Benchmark for Bi2I4O13 (P212121)

Volume: calculated: r²SCAN 15.92 Å³/atom; HSE 16.23 Å³/atom; revTPSS 15.9 Å³/atom; PBE+D3 15.87 Å³/atom; GGA-PBE 16.84 Å³/atom; LDA 14.54 Å³/atom; vdW-DF-cx 15.38 Å³/atom; BEEF-vdW 17.19 Å³/atom; rVV10 16.06 Å³/atom; revPBE+D3 16.01 Å³/atom; GGA-PBEsol 15.43 Å³/atom; optB88-vdW 15.8 Å³/atom; rev-vdW-DF2 15.66 Å³/atom; PBE0 16.18 Å³/atom | lab: 15.62 Å³/atom (163 K, diffraction)